Computed values

Crystal & Space group & Case & Theory & Result & experiment \\
\hline
tetragonal Ca₃AsIBr₂ & P4/mmm, No. 123 & - & HSE & calculated smallest direct gap 2.262 eV & - \\
MgCdTeS & Pm & +1.8% shear strain between [001] and [010] & B1WC & calculated smallest direct gap 1.999 eV; energy relative to the unstrained cell 0.339 meV/atom; shear stress 0.216 GPa & - \\
rhombohedral PdSrH₆ & R3̄m, No. 166 & - & HSE & calculated smallest direct gap 3.512 eV & - \\
rhombohedral CuNaF₆ & R3̄m, No. 166 & under an applied pressure of 1.5 GPa & HSE & calculated smallest direct gap 2.459 eV & - \\
orthorhombic Ca₃GeO & Imma, No. 74 & ε_biax = +1.5% in the (001) plane & HSE03 & calculated smallest direct gap 0.463 eV & Ca3GeO (Imma): optical gap = 0.8 eV (from a Tauc plot for a direct gap, at room temperature, by diffuse reflectance, on a pressed powder) \\
YInN2 & I41/amd & - & HSE & calculated smallest direct gap 2.393 eV & - \\
tetragonal InBa₂O₃Cl & P4/nmm, No. 129 & - & r2SCAN+D3(BJ) & calculated smallest direct gap 3.274 eV & - \\
monoclinic ZrRb₂ClI₃Br₂ & Cm, No. 8 & +1% uniaxial strain parallel to [001] & HSE & calculated smallest direct gap 2.991 eV & - \\
NaInP2Se3S3 & P1 & on the lattice of NaAlP2Se3S3 & M08-SO & calculated smallest direct gap 4.871 eV & - \\
rhombohedral ZnGaInO₄ & R3m, No. 160 & under an applied pressure of 4 GPa & PBEsol+U & calculated smallest direct gap 1.692 eV & ZnGaInO4 (R-3m) at ambient pressure: band gap = 3.27 eV (powder, optical gap) \\
triclinic ordered CuIn₀.₅Al₀.₅Te₀.₅Se₁.₅ & P1, No. 1 & - & HSE & calculated smallest direct gap 1.440 eV & - \\
rhombohedral LaFClI & R3m, No. 160 & - & rVV10+SOC & calculated smallest direct gap 2.379 eV & - \\
tetragonal Cu₂HOCl & P4mm, No. 99 & - & HSE06+D3(BJ) & calculated smallest direct gap 2.344 eV; hole mass (harmonic mean over directions) 2.878 m_e & - \\
AgTl2TaO4 & Cm & - & GGA-PBEsol & calculated smallest direct gap 2.104 eV & - \\
LiRhS2 & P-3m1 & +4.5% shear strain between [0001] and [1-100] & DD-r2SCANH+SOC & calculated smallest direct gap 1.920 eV & - \\
tetragonal ordered NaGa₀.₅Al₀.₅O₂ & I4̄, No. 82 & - & HSE & calculated smallest direct gap 5.417 eV & - \\